DFT results

Task: estimate the LDA result for the (001) surface of orthorhombic AlGaP2 (Pmmn, #59) (d_slab = 21.6 Å).
Answer: workfunction 5.11 eV

Q: What does GGA-PBEsol give for rock-salt TiN (Fm-3m)?
A: The heat of formation is -1.98 eV per atom.
In the lab, it shows a formation enthalpy of -81 kcal/mol, or -1.76 eV/atom (NaCl type).

Task: estimate the GGA-PBEsol result for ScAlN2 (P-3m1).
Answer: lattice parameter a 3.020 angstrom and lattice constant c 14.80 angstrom

Task: estimate the PET-OMat-S (machine-learned potential) result for a neutral missing Ga atom in tetragonal Ga2S2Te (I4_1md, #109) (30-atom supercell, referenced to the pure elements).
Answer: defect formation energy 2.53 eV

Q: What does r²SCAN give for a neutral N self-interstitial in epsilon-Ni3N (calculated in a cell of 24 atoms)?
A: The DOS near EF (about ±0.4 eV) is 0.554 states/eV per atom.

Q: What does rev-vdW-DF2 give for a (001) surface slab of AuSn4 (~10 Å thick, outermost Sn replaced by Sb)?
A: The workfunction is 4.37 eV.

Q: What does PBE+D3(BJ) give for a neutral Se self-interstitial in trigonal Se (P3_221, #154) (27-atom supercell, referenced to the pure elements) (remark: doubtful)?
A: The defect formation energy is 2.08 eV.

Q: What does GGA-PBEsol give for the (11-20) surface of trigonal HfZrTiN3 (P3m1, #156) (d_slab = 9.4 Å)?
A: The workfunction is 2.97 eV.

Task: estimate the GGA-PBEsol result for a neutral Ag-on-Ge antisite in Li2Ag4SnGe (R-3m) (32-atom cell, from the pure elements) (remark: doubtful).
Answer: defect formation energy 0.14 eV

Task: estimate the LDA result for a neutral missing Sb atom (site 2 of 2) in monoclinic AlGaAsSb (Pm, #6) (calculated in a cell of 32 atoms).
Answer: computed energy separation between the highest filled and lowest empty states 0.000 eV

Task: estimate the GGA-PBE result for the (001) surface of monoclinic TaNO (C2/m, #12) (d_slab = 19.2 Å).
Answer: E_vac − E_VBM 6.09 eV

Q: What does SevenNet-l3i5 (machine-learned potential) give for the (110) surface of MgAgAs-type TiPtGe (d_slab = 10.6 Å)?
A: The specific surface energy is 1.40 J/m^2.

Task: estimate the GGA-PBEsol result for a Zr-for-Ti substitution (15-fold site) in hexagonal Ti7Nb3Si6 (P-62m, #189) (substituted fraction x = 1/14).
Answer: energy of substitution -0.24 eV

Task: estimate the GGA-PBE result for a neutral Ti vacancy (site 3 of 3) in NbTi3Si4 (Pmmm) (32-atom cell).
Answer: average nearest-neighbor outward relaxation at the defect site -0.090 angstrom and largest host-atom relaxation distance 0.156 angstrom

Q: What does GGA-PBEsol give for a neutral missing O atom in a sheet of H2MnO2 (calculated in a cell of 35 atoms) (remark: not the ground state)?
A: The computed largest Eg near the Fermi energy is 0.443 eV and the computed energy separation between the highest filled and lowest empty states is 0.443 eV.

Q: What does GGA-PBEsol give for the (001) surface of orthorhombic PdSn (d_slab = 6.3 Å)?
A: The DOS near EF (about ±0.2 eV) is 0.524 states/eV per atom.

Task: estimate the RPBE+D3 result for Te substituting for I (site 1 of 3) in Cs2Mg2Br3I3 (Pm) (16.7% Te) (remark: doubtful).
Answer: cell spin magnetic moment 0.333 Bohr magnetons and maximum atom-resolved spin moment 0.116 Bohr magnetons

Q: What does GGA-PBEsol give for a (010) film of MgAl5 (about 7 Å thick ({110} on the underlying cubic axes))?
A: The workfunction is 3.93 eV.

Q: What does GGA-PBEsol give for monoclinic Ni3Al4 (C2/m, #12)?
A: The K0 is 153 GPa.

Q: What does GGA-PBEsol give for the (001) surface of tetragonal Ti2VN3 (I4/mmm, #139) (d_slab = 12.5 Å)?
A: The specific surface energy is 1.19 J/m^2.

Task: estimate the GGA-PBE result for the (001) surface of cubic Cu (Fm-3m, #225) (d_slab = 10.9 Å).
Answer: workfunction 4.54 eV
In the lab, it shows a work function of 4.6 eV (single crystal, (001) face).

Task: estimate the GGA-PBE result for the (110) surface of tetragonal TaRu2Al (P4/mmm, #123) (d_slab = 6.6 Å).
Answer: DOS near EF (about ±0.2 eV) 0.760 states/eV per atom

Q: What does GGA-PBEsol give for trigonal Al6As2PSb3 (P31m, #157)?
A: The V/N is 25.5 Å3/atom.

Q: What does GGA-PBEsol give for ferroselite (FeSe2)?
A: The lattice parameter a is 4.728 angstrom, the b is 5.695 angstrom and the lattice constant c is 3.548 angstrom.
As measured, it has a = 4.788, b = 5.778, c = 3.582 Å (198 K, diffraction, on the paper's own axes).

Q: What does GGA-PBE give for trigonal WAlN2 (P3m1, #156)?
A: The wavenumber of the lowest-lying optical phonon at the Brillouin zone centre (negative if imaginary) is 173.8 cm^-1.

Task: estimate the r²SCAN result for Ti substituting for Y in beta-Y2Si2O7 (C2/m) (1 in 8).
Answer: cell spin magnetic moment 1 Bohr magnetons and maximum atom-resolved spin moment 0.734 Bohr magnetons

Task: estimate the GGA-PBEsol result for the (11-20) surface of rhombohedral Au2In3Sn (R3m, #160) (d_slab = 9.3 Å).
Answer: workfunction 4.36 eV

Task: estimate the GGA-PBEsol result for the (100) surface of tetragonal CaIn (I4/mmm, #139) (d_slab = 3.6 Å).
Answer: mean nearest-neighbor separation 3.054 angstrom, film thickness (nucleus to nucleus) 3.161 angstrom and shortest interatomic contact 2.855 angstrom

Task: estimate the PET-OMat-S (machine-learned potential) result for the (10-10) surface of trigonal ZrTi2N3 (P-3m1, #164) (d_slab = 8.0 Å).
Answer: specific surface energy 2.43 J/m^2

Task: estimate the r²SCAN result for the (10-11) surface of trigonal CaZn2Sb2 (P-3m1, #164) (d_slab = 3.5 Å).
Answer: E_vac − E_VBM 4.47 eV

Task: estimate the GGA-PBEsol result for the (010) surface of monoclinic BaSnS2 (P2_1/c, #14) (d_slab = 12.0 Å).
Answer: specific surface energy 0.24 J/m^2

Q: What does SevenNet-0 (machine-learned potential) give for orthorhombic Sn2SSe (Amm2, #38) (remark: doubtful: it includes the strain energy of another functional's geometry)?
A: The heat of formation is -0.43 eV per atom.